{"formula": "SrCaNI", "sg": "#186", "xc": "r²SCAN", "length of lattice vector a [angstrom]": 3.906, "unit-cell parameter c [angstrom]": 15.03, "density ρ [g/cm3]": 4.491, "mean nearest-neighbor separation [angstrom]": 2.752}
{"formula": "IrMnTe4 (iridium manganese telluride)", "sg": "#10", "xc": "rVV10", "formation energy per atom [eV/atom]": -0.17}
{"formula": "15R-SiC", "sg": "#160", "case": "under uniaxial strain of +1.6% in the [11-20] direction", "xc": "HSE", "average volume per atom [Å^3/atom]": 10.4, "experiment": "unstrained SiC (P3m1): volume 10.33 Å³/atom (diffraction)"}
{"formula": "RbNa2TeH", "sg": "#123", "xc": "r²SCAN", "average volume per atom [Å^3/atom]": 27.0}
{"formula": "Ti3Sn", "sg": "Pm-3m", "case": "+0.8% biaxial strain in the (001) plane", "xc": "WC", "average volume per atom [Å^3/atom]": 17.4}
{"formula": "Fe5Ni", "sg": "P4/mmm", "xc": "GGA-PBEsol", "remark": "not the ground state", "wavenumber of the lowest-lying optical phonon at the Brillouin zone centre (negative if imaginary) [cm⁻¹]": 82.70}
{"formula": "Ca2LaN2 (calcium lanthanum nitride)", "sg": "#12", "xc": "GGA-PBEsol", "calculated E_gap [eV]": 0.00}
{"formula": "ordered Ta0.6Nb0.4N", "sg": "#187", "xc": "r²SCAN", "average volume per atom [Å^3/atom]": 10.8}
{"formula": "RbLuS2 (rubidium lutetium sulfide)", "sg": "#194", "case": "in the unit cell of RbScS2", "xc": "HSE", "calculated direct band gap [eV]": 3.911}
{"formula": "K2CdGeS4", "sg": "C2", "xc": "PET-OMAD-S+D3(BJ) (machine-learned potential)", "wavenumber of the lowest-lying optical phonon at the Brillouin zone centre (negative if imaginary) [cm⁻¹]": 48.45}
{"formula": "CsNbBr6 (cesium niobium bromide)", "sg": "#166", "case": "in the unit cell of CsNbCl6", "xc": "GGA-PBEsol", "remark": "doubtful", "orientationally averaged electronic relative permittivity ε_r,∞": 6.477, "polarization-averaged long-wavelength refractive index": 2.545}
{"formula": "PbGeAs2", "sg": "#122", "xc": "LDA", "remark": "without LO-TO splitting", "maximum zone-center phonon frequency (no LO-TO splitting) [cm⁻¹]": 269}
{"formula": "Ta2W2Cu", "sg": "I4/mmm", "xc": "HSE", "wavenumber of the lowest-lying optical phonon at the Brillouin zone centre (negative if imaginary) [cm⁻¹]": 99.98}
{"formula": "intermetallic AgInSn", "sg": "#186", "xc": "r²SCAN", "average volume per atom [Å^3/atom]": 24.4}
{"formula": "Pt4Ni3PdSi4 (platinum nickel palladium silicide)", "sg": "#121", "xc": "WC", "electronic DOS in a window of about ±0.4 eV centered on the Fermi energy [states/eV per atom]": 0.182}
{"formula": "EuGe2-type BaSi2", "case": "+0.75% equibiaxial strain in (0001)", "xc": "HSEsol", "average volume per atom [Å^3/atom]": 24.9, "experiment": "unstrained BaSi2 (P-3m1): volume 25.20 Å³/atom (diffraction)"}